Computed values

Within DFT-HSE06, the Cr_V defect in Ti₂VO₆ in C222, no. 21 (sublattice concentration 1/4) is found to have a DOS within ~0.4 eV of EF of 0.000 states/eV per atom, a total spin magnetic moment of the cell of 5 μ_B and a largest local magnetic moment (spin contribution) of 1.584 μ_B.
Within DFT-r2SCAN, the (001) surface of BaLa2SnO6 in P21/c (17.4 Å film) is found to have a surface energy of 1.2 J m-2.
The neutral Vac_Se defect (site 4 of 5) in a sheet of Ga₆Se₅S (36 atoms per supercell, pure elements as reference) was studied in DFT-HSE06 (remark: doubtful: it includes the strain energy of another functional's geometry), where its E_form equals 3.0 eV.
Within DFT-HSE06, the (111) surface of CmPd₃ in Pm3̄m, no. 221 (7.1 Å thin film) (remark: not the ground state) is found to have a calculated bandgap energy of 0.0 eV.
Zr₃Ta₂Ti₃Si₈ in Pm, no. 6 was studied in r2SCAN+D3(BJ), where its DOS within ~0.4 eV of EF equals 0.441 states/eV per atom.
The Zn_Ni defect in TiNiAl₅ in P4/mmm, no. 123 (sublattice concentration 1/4) was studied in DFT-HSE06, where its DOS within ~0.4 eV of EF equals 0.387 states/eV per atom.
A (001)-oriented film of CuSn₂ (t ≈ 12 Å, outermost Sn atoms replaced with Sb) was studied in DFT-PBEsol (remark: doubtful), where its E_vac − EF equals 4.5 eV.
Br substituting for I in Cs2ScTlI6 in R-3 (1 in 18) was studied in MACE-MPA-0 (machine-learned potential), where its substitution energy equals -0.6 eV.
Within optPBE-vdW, the Ge_C defect in KNiAu₃C₆N₆ in P312, no. 149 (sublattice concentration 1/12) is found to have a total spin magnetic moment of the cell of 4.001 μ_B and a largest local magnetic moment (spin contribution) of 1.597 μ_B.
A neutral Se vacancy in AgPbSeF in P4/nmm (32-atom cell) was studied in DFT-r2SCAN, where its mean outward relaxation of the nearest neighbours around the defect equals -0.239 Å and its largest displacement of a host atom equals 0.277 Å.
Within DFT-PBEsol, the Bi_Te defect in NaCl-type tin telluride (sublattice concentration 1/16) (remark: doubtful) is found to have a substitution energy of 0.9 eV.
The (11-20) surface of wurtsalt ZnZrN2 in P3m1 (4.9 Å film) was studied in DFT-r2SCAN, where its CBM depth below vacuum equals 2.3 eV.
Within r2SCAN+SOC, europium dicarbide (EuC₂) in I4/mmm, no. 139 is found to have a magnetic moment per atom of 2.2 μB/atom. Experimentally, EuC2 (C2/c) has a saturation moment per atom of 2.233 μB (ceramic, 2.5 K, vibrating sample magnetometry up to 14 T).
Within DFT-r2SCAN, RuPt2Al4 in C2/m is found to have a DOS within ~0.4 eV of EF of 0.273 states/eV per atom.
Within r2SCAN+SOC, Nb₆CP₂ in C2/m, no. 12 (remark: doubtful: it includes the strain energy of another functional's geometry) is found to have a formation energy from the elements of -0.8 eV per atom.
AlS in C2/m was studied in TPSSh, where its calculated bandgap energy equals 2.1 eV.
Within DFT-r2SCAN, a neutral Y interstitial in MgY2S3 in P-3m1 (24-atom cell, from the pure elements) is found to have an E_form of 4.7 eV.
Within BLYP, As substituting for O (site 1 of 3) in theta-Al2O3 in C2/m (1 in 36) is found to have a total spin magnetic moment of the cell of 1 μ_B and a largest local magnetic moment (spin contribution) of 0.249 μ_B.
Within DFT-PBEsol, the neutral Co_V defect (next to 10 Co and 2 V) in V₃Co₁₃ in Amm2, no. 38 (32 atoms/cell) (remark: doubtful) is found to have a DOS within ~0.4 eV of EF of 1.235 states/eV per atom, a DOS spin polarization near EF of -33.64 %, a total spin magnetic moment of the cell of 26.92 μ_B and a largest local magnetic moment (spin contribution) of 1.677 μ_B.
Within DFT (LDA), vanadium tetraphosphide (VP₄) in C2/c, no. 15 (remark: doubtful: it includes the strain energy of another functional's geometry) is found to have a formation energy from the elements of -0.4 eV per atom.
Within DFT-r2SCAN, the (100) surface of ScRuNiSi₂ in I4̄m2, no. 119 (9.6 Å thin film) is found to have an avg. NN distance rNN of 2.400 Å, a slab thickness d between the centres of the outermost atoms of 7.961 Å and a smallest interatomic separation of 2.241 Å.
Within HISS, the (100) surface of Zn₂Ge₃O₈ in C2/m, no. 12 (14.4 Å thin film) is found to have a calculated bandgap energy of 5.5 eV.
Within SOGGA, the (100) surface of Mn₂Pt₅Zn in Pbam, no. 55 (13.6 Å thin film) (remark: doubtful: it includes the strain energy of another functional's geometry) is found to have a surface energy of 2.5 J m-2.
Within DFT-PBEsol, the neutral Vac_Ti defect in DyTi₂Ga₄ in I4/mmm, no. 139 (28 atoms/cell) is found to have a DOS within ~0.4 eV of EF of 1.458 states/eV per atom, a DOS spin polarization near EF of -42.75 % and a largest local magnetic moment (spin contribution) of 4.739 μ_B.